DFT results

According to DFT-r2SCAN, trigonal Ca3 Ga3 O14 Sb1 Si2 (P321) ((0001) plane strained biaxially by +1.5%) (remark: doubtful) has a harmonic average of the effective mass of holes over crystal directions of 4.034 m0.
At the DFT-r2SCAN level, orthorhombic ordered Hf₃Al₀.₅Ga₀.₅N (Amm2) (uniaxial [001] strain of -0.8%) shows an a-axis length of 8.771 Å, a lattice parameter b of 3.324 Å, a unit-cell edge length c of 11.20 Å, a D_calc of 12.17 g/cm³, an avg. NN distance rNN of 2.349 Å and a shortest Hf–neighbor distance in the first coordination shell of 2.231 Å.
According to SevenNet-0 (machine-learned potential), monoclinic ordered ZnS₀.₂₅Se₀.₂₅Te₀.₅ (C2/m) has a minimum optical phonon frequency ω_min at the Γ point (imaginary modes negative) of -115.2 1/cm.
At the DFT-PBEsol level, tetragonal Co4 Ge1 Sc5 (P4/mmm) (constrained to the Sc₅Co₄Sn lattice) shows a near-Fermi-level density of states (DOS, window half-width ≈ 0.2 eV) of 0.504 states/eV per atom.
According to WC, orthorhombic Co1 Fe1 Ni1 V1 (Pmmm) (remark: doubtful) has a net magnetization of 0.4 μ_B/atom.
According to DFT-r2SCAN, trigonal ordered Sr₀.₂₅Ba₀.₇₅Au (P3m1) has a calculated Eg of 0.0 eV.
According to DFT-HSE06, trigonal Ba1 Ni1 O2 (P3₁21) (120° magnetically ordered state) has a calculated smallest valence-to-conduction band gap at the same k-point of 2.841 eV and a largest atomic spin magnetic moment of 1.635 μ_B.
According to PET-OMAD-S+D3(BJ) (machine-learned potential), triclinic C₄H₄Cl₂ (P1̄) (pressurized to 6 GPa) has an atomic volume of 10 Å3/atom.
According to DFT-PBEsol, LaGaSe2 (Cm) has a harmonic average of the effective mass of holes over crystal directions of 0.296 m0.
According to DFT-PBEsol, tetragonal Fe1 Sn4 (P4/mcc) ((001) plane strained biaxially by +1%) has an out-of-plane strain ε⊥ for the (001) orientation of -0.863 %.
According to GFN1-xTB (tight binding), tetragonal As2 In7 P5 (I4̄m2) ((100) plane strained biaxially by +4.5%) has an atomic volume of 28 Å3/atom.
According to DFT-r2SCAN, monoclinic ordered CdAl₁.₅Ga₀.₅Te₄ (C2) (constrained to the Mg₂Al₃GaTe₈ lattice) has an avg. NN distance rNN of 2.663 Å and a ⟨d⟩ from the Cd site to its 4 NNs of 2.841 Å.
According to DFT-PBEsol, rhombohedral C1 N4 Nb1 Zr4 (R3m) ((0001) plane strained biaxially by +2.4%) has a strain energy of 20.34 meV per atom and an average of the two in-plane principal stresses (tension taken as positive) of 11.28 GPa.
According to HSE06+D3, triclinic C₆H₃I₂NSe₃ (P1̄) has a calculated smallest valence-to-conduction band gap at the same k-point of 1.015 eV and a harmonic average of the effective mass of holes over crystal directions of 2.100 m0.
At the DFT-PBEsol level, CoRu3Cu4 (P4mm) shows a near-Fermi-level density of states (DOS, window half-width ≈ 0.2 eV) of 0.786 states/eV per atom.
According to DFT-PBEsol, SrCa3MgIn3 (R-3m) (R-3m order with 25% unlike pairs) has an E_f of -0.4 eV atom⁻¹.
At the PET-MAD-S 1.6+D3(BJ) (machine-learned potential) level, Sr2MgH6 (P-3m1) shows an atomic volume of 12 Å3/atom.
At the PBEsol+D4 level, monoclinic ordered Mg₀.₈Zn₀.₂Se₀.₂Te₀.₈ (Cm) ((001) plane strained biaxially by +2.25%) shows a conduction-band effective mass of 0.15 m0.
According to DFT-r2SCAN, tetragonal ordered Hf₀.₅Ti₀.₅Zr₂Si₂ (P4/m) ((001) plane strained biaxially by +1%) has an atomic volume of 18 Å3/atom.
According to DFT-HSE06, trigonal O6 Re1 Sr1 Te1 (P312) (remark: without LO-TO splitting) has a highest optical phonon frequency at Γ of 722 1/cm.
At the DFT-r2SCAN level, Sr4Au3Sn (Pmm2) shows a near-Fermi-level density of states (DOS, window half-width ≈ 0.2 eV) of 0.647 states/eV per atom.
At the CHGNet 0.3.0+D3(BJ) (machine-learned potential) level, cubic krypton (Kr) (Fm3̄m) (pressurized to 3 GPa) shows an atomic volume of 30 Å3/atom.
At the MACE-MPA-0 (machine-learned potential) level, CoTiO3 (R-3) (remark: not the ground state) shows an atomic volume of 11 Å3/atom. In the lab, it shows a volume of 10.27 Å³/atom (diffraction).
At the PET-MAD-S 1.6 (machine-learned potential) level, rhombohedral ordered Cd₀.₅Hg₀.₅Se₀.₂₅Te₀.₇₅ (R3̄m) shows an E_f of -0.2 eV atom⁻¹.
According to DFT-PBEsol, rhombohedral As1 K1 Li1 Tl1 (R3m) has a D_calc of 4.883 g/cm³, an avg. NN distance rNN of 2.873 Å, an a-axis length of 4.379 Å, a unit-cell edge length c of 19.99 Å and a ⟨d⟩ from the As site to its 3 NNs of 2.529 Å.
At the DFT-HSE06 level, Ca2PtRhSi2 (P21/m) shows a calculated Eg of 0.0 eV.
At the DFT-r2SCAN level, tetragonal B2 Ta3 (P4/mbm) shows a second-order elastic constant C33 of 494.7 GPa, a second-order elastic constant C44 of 217.9 GPa, an isotropic Poisson ratio (VRH) of 0.205, a longitudinal wave velocity of the polycrystalline aggregate of 6.017 km s⁻¹, an isotropic aggregate VS of 3.667 km s⁻¹ and a θD from elastic constants of 518.6 K.
At the MACE-MPA-0 (machine-learned potential) level, pyrite-type PbO2 (Pa-3) (+1.5% uniaxial strain along [001]) shows a strain energy of 1.362 meV per atom and a uniaxial stress (+ tensile, − compressive) of 2.159 GPa.
At the DFT-r2SCAN level, orthorhombic In2 Mg1 Si1 Sn2 (Ibam) (constrained to the MgIn₂GaSn₂ lattice) shows a calculated Eg of 0.0 eV.
At the rVV10 level, monoclinic C5 Fe1 O5 (C2/c) shows an atomic volume of 15 Å3/atom. In experiments on it, the volume is 16.01 Å³/atom (diffraction).
According to DFT-r2SCAN, a sheet of WMoS3Se (-2% uniaxial strain in its plane, at right angles to a shortest lattice vector) (remark: doubtful) has an ionization energy of 6.1 eV.
At the DFT-r2SCAN level, monoclinic Mo2 N4 V1 Zr1 (P2/m) (P2/m site ordering, fraction of unlike pairs = 22%) shows a near-Fermi-level density of states (DOS, window half-width ≈ 0.4 eV) of 0.398 states/eV per atom and an energy relative to the P2/m ordering with 44% unlike pairs of 13.06 meV per atom.